Computed values

crystal & space group & case & method & calculated lowest direct bandgap [eV] & expt. \\
\hline
indium(III) phosphide & - & +1.5% axial strain along [001] at fixed cross-section & HSE06 & 1.165 & unstrained InP (zincblende, F-43m): band gap = 1.34 eV (300 K) \\
BN & F-43m & +1.5% uniaxial strain along [110] & HSE06@PBE & 10.32 & BN (hexagonal (h-BN), P63/mmc): smallest direct gap = 6.45 eV (film, doped, 300 K, photocurrent excitation spectroscopy) \\
InBN$_{2}$ & P-4m2 & (001) plane strained biaxially by +1% & B3LYP & 2.489 & - \\
HfSiC$_{2}$ & R3m & - & GW (G₀W₀@PBE) & 1.683 & - \\